DFT results

compound & symmetry & case & functional & remark & result & experiment \\
\hline
Sr4OSe3 & Pmmm & - & r2SCAN meta-GGA & - & mass per unit volume 4.545 g/cc; mean distance to the closest neighbouring atom 2.920 Å; a 4.192 Å; b lattice parameter 6.112 Å; c-axis lattice parameter 8.604 Å; mean distance between the oxygen site and the 6 closest atoms 2.877 Å & - \\
Hf$_4$AlPb & I422 & - & r2SCAN meta-GGA & - & mass per unit volume 12.19 g/cc; mean distance to the closest neighbouring atom 2.845 Å; average distance between Pb and its 10 nearest neighbours 2.910 Å; average distance between Al and its 10 nearest neighbours 2.910 Å & - \\
YSc2InN4 & P4/mmm & -1% biaxial strain in the (001) plane & DFT-LDA & - & atomic volume 12.0 Å³ per atom & - \\
ZnSnS2 & C2/m & - & PET-OMat-S (machine-learned potential) & - & lowest zone-centre optic mode frequency (negative when imaginary) -143.0 cm⁻¹ & - \\
orthorhombic SiS$_2$ & - & +1.5% uniaxial strain along [100] & DFT-LDA & doubtful: it relaxed to a cell whose proportions differ from the given one's by over 8%; without LO-TO splitting & maximum zone-center phonon frequency (no LO-TO splitting) 621 cm⁻¹ & unstrained SiS2 (bulk chain structure of edge-sharing tetrahedra, Ibam): highest zone-centre phonon 630 cm⁻¹ (Raman) \\
Ba$_2$SiO$_4$ & I4/mmm & - & DFT (PBEsol) & doubtful: two programs disagree under PBEsol & lowest zone-centre optic mode frequency (negative when imaginary) -172.7 cm⁻¹ & - \\
PbHgS$_2$ & Amm2 & on the lattice of PbSnS2 & r2SCAN+rVV10 & without LO-TO splitting & maximum zone-center phonon frequency (no LO-TO splitting) 216 cm⁻¹ & - \\
Y$_2$CF$_2$ & P-3m1 & - & DFT-LDA & - & ΔH$_f$ -2.64 eV per atom & - \\
Ge5S2Se2Te & R3m & - & DFT (PBEsol) & doubtful: it relaxed to a cell whose proportions differ from the given one's by over 8% & m$_e$* 0.13 m0 & - \\
W$_2$ZrMoS$_8$ & P3m1 & - & PBEsol+DMFT & - & maximum long-time d-shell magnetic moment in the paramagnetic phase 0.002 μB; maximum equal-time d-shell moment 1.738 μB; quasi-particle mass in units of the bare band mass 1.002 & - \\
TiTa$_2$W$_5$ & I4/mmm & - & r2SCAN meta-GGA & - & a 6.382 Å; c-axis lattice parameter 6.398 Å; mass per unit volume 16.94 g/cc; mean distance to the closest neighbouring atom 2.766 Å & - \\
Hf$_2$SiO & P6$_3$/mmc & +1.5% biaxial strain in the (0001) plane & HSE06 hybrid DFT & - & lowest zone-centre optic mode frequency (negative when imaginary) 58.87 cm⁻¹ & - \\